SevenNet-l3i5+D3(BJ) (machine-learned potential) gives GeSi2O6 (C222) a volume of 14.7 Å³/atom.

PBEsol gives Ba1 O6 Sn1 Sr1 Ti1 (Pmm2) an electron effective mass of 0.57 m_e.

r2SCAN predicts that Ge5Si6C5 (Cm) (at 12 GPa) has a calculated band gap of 0.00 eV.

PBEsol gives C2 N3 Nb4 V1 (P6̄m2) a density of states within about 0.2 eV of the Fermi level of 0.488 states/eV per atom.

r2SCAN+D3(BJ) gives LiPO3 (R3m) a hole mass (harmonic mean over directions) of 2.221 m_e.

SevenNet-l3i5 (machine-learned potential) predicts that Pb2GeS3 (P-3m1) has an elastic constant C44 of 44.58 GPa.

Measurements on SiC (3-layer polytype, F-43m) find a highest zone-centre phonon of 795 cm⁻¹ (Raman). MACE-MPA-0 (machine-learned potential) gives wurtzite SiC (remark: without LO-TO splitting) a highest zone-center phonon of 835 cm-1.

SevenNet-l3i5 (machine-learned potential) predicts that a sheet of MoSeTe has a mean in-plane Young's modulus of the sheet of 51.74 N/m.

HSE06@PBE gives Mo1 Se6 Te2 W3 (Pmm2) a calculated smallest direct gap of 1.376 eV.

PET-OMAD-S (machine-learned potential) predicts that Sn2GeC (P3m1) (remark: without LO-TO splitting) has a highest zone-center phonon of 504 cm-1.

EAM (force field) predicts that Co1 Mo2 (I4/mcm) has a bulk modulus of 252 GPa.

When InTe (I4/mcm) at ambient pressure is measured, the band gap is 0.22 eV (polycrystal, optical absorption). PBE predicts that rock-salt InTe (at p = 2 GPa) has a calculated band gap of 0.00 eV.

r2SCAN predicts that As1 Ga1 In1 P1 (R3m) has a formation energy of -0.42 eV/atom.

r2SCAN predicts that Co4Hf4Ge7 (I4/mmm) (-1% biaxial strain in the (001) plane) (remark: doubtful: the average over energy may be far from the value at the Fermi level itself, and can even change the other way) has a density of states within about 0.4 eV of the Fermi level of 0.513 states/eV per atom.

r2SCAN+rVV10 gives In1 N2 Sc1 (P3m1) a calculated band gap of 1.58 eV.

PBE gives LaGd3O6 (Pm) (remark: doubtful) a hole mass (harmonic mean over directions) of 1.235 m_e.

MACE-MPA-0 (machine-learned potential) gives Al1 O3 Sc1 (R3c) (at p = 2 GPa) (remark: without LO-TO splitting) a highest zone-center phonon of 705 cm-1.

When CdIn2Se4 (phase not stated) is measured, the band gap is 1.51 eV (indirect). HSE06@PBE predicts that CdIn2Se4 (I-42m) has a calculated band gap of 1.45 eV.

PBE+D3(BJ) predicts that Mo1 Re1 S4 (P3̄m1) (at p = 2 GPa) has a volume of 16.5 Å³/atom.

r2SCAN predicts that Pb4 S1 Se1 Te2 (Pmm2) has a hole mass (harmonic mean over directions) of 0.125 m_e.

PBEsol predicts that A15 Nb₃Al has a volume of 17.0 Å³/atom.

HSE06@PBE gives GeSi3 (R3m) a calculated smallest direct gap of 1.772 eV.

PBEsol predicts that Au6 Cs4 S5 (P31m) (at p = 0.5 GPa) has a hole mass (harmonic mean over directions) of 2.503 m_e.

PET-MAD-S 1.6 (machine-learned potential) gives anti-CdCl2-type Cs₂O ((0001) in-plane biaxial strain of +1.2%) (remark: doubtful: it relaxed to a cell whose proportions differ from the given one's by over 8%) an energy relative to the unstrained cell of 0.397 meV/atom and a mean in-plane stress, positive in tension of 0.195 GPa.

TPSS predicts that TaVO5 (I4mm) has a calculated smallest direct gap of 0.224 eV.

PBEsol gives Mn3Co3GaPb (P4mm) a density of states within about 0.2 eV of the Fermi level of 1.178 states/eV per atom and a largest spin moment on one atom of 2.896 μB.

r2SCAN predicts that Ag1 Co2 Ni1 (Pmm2) (with the lattice vectors of RhCo₂Ni) has a magnetic moment of 1.09 μB/atom.

Experimentally, WS2 (P63/mmc) has a bulk modulus of 61 GPa. GFN1-xTB (tight binding) gives tungstenite (WS₂) (P6₃/mmc) (remark: doubtful: it relaxed to a cell whose proportions differ from the given one's by over 8%) a bulk modulus of 63 GPa.

LDA gives N3 Sc2 Y1 (P3̄m1) a bulk modulus of 207 GPa.

In the lab, Al (Fm-3m) shows a volume of 16.41 Å³/atom (diffraction). EAM (force field) gives Al (Fm3̄m) a volume of 16.6 Å³/atom.

When FeCr2S4 (Fd-3m) at ambient pressure is measured, the volume is 17.83 Å³/atom (diffraction). LAK predicts that spinel FeCr₂S₄ (at p = 10 GPa) has a volume of 16.9 Å³/atom.

PBEsol predicts that β-V2N (P-31m) (+1% uniaxial strain along [11-20]) has a volume of 10.3 Å³/atom.